Simulation summary

With PET-MAD-S 1.6 (machine-learned potential), we obtain for B2 RuHf (Pm-3m) a ΔHf of -0.88 eV/atom. Experiment gives RuHf (Pm-3m) a formation enthalpy of -183.6 kJ/mol (calorimetry). Calculations on NbTaPN (P1) with PET-MAD-S 1.6 (machine-learned potential) yield a ΔHf of -0.85 eV/atom. With DFT-PBE, we obtain for zinc-blende GaP a ΔHf of -0.42 eV/atom. As measured, GaP (F-43m) has a formation enthalpy of -100 kJ/mol (298 K, thermochemical tables). With DFT-PBE, we obtain for V3NbO8 (P2/m) a ΔHf of -2.45 eV/atom. Calculations on alpha-cristobalite SiO2 with DFT-r2SCAN yield a ΔHf of -3.01 eV/atom. Measurements on SiO2 (P41212) find a formation enthalpy of -909.5 kJ/mol (α-cristobalite, 298 K). Calculations on a 2D sheet of Mo3Se2S4 with AM05 (remark: doubtful: it includes the strain energy of another functional's geometry) yield a ΔHf of -0.85 eV/atom. With LAK, we obtain for Pd3LiPt6 (Pm) (remark: doubtful: it includes the strain energy of another functional's geometry) a ΔHf of -0.12 eV/atom. With PBE+rVV10L, we obtain for NiFeTe2 (P-3m1) (remark: doubtful: it includes the strain energy of another functional's geometry) a ΔHf of -0.04 eV/atom. With DFT-PBE, we obtain for Ta3MoO8 (Cm) a ΔHf of -2.36 eV/atom. With LAK, we obtain for Cd4RbAs3 (P4/mmm) (remark: doubtful: it includes the strain energy of another functional's geometry) a ΔHf of -0.35 eV/atom. With DFT-PBEsol, we obtain for ordered ZnTe0.25S0.25Se0.5 (Pm) a ΔHf of -0.60 eV/atom. With PW91, we obtain for Al2Cd2InScO8 (Pm) (remark: doubtful: it includes the strain energy of another functional's geometry) a ΔHf of -2.30 eV/atom. Calculations on Sc2BiN3 (Immm) with DFT-PBE yield a ΔHf of -0.88 eV/atom. Calculations on Zn5CdS3Se3 (P3m1) with DFT (LDA) (remark: doubtful: it includes the strain energy of another functional's geometry) yield a ΔHf of -0.71 eV/atom. Calculations on TiGe2O6 (C2) with DFT-r2SCAN (remark: doubtful: it includes the strain energy of another functional's geometry) yield a ΔHf of -2.26 eV/atom. With DFT-PBE, we obtain for ordered CdS0.5Te0.125Se0.375 (P3m1) a ΔHf of -0.59 eV/atom.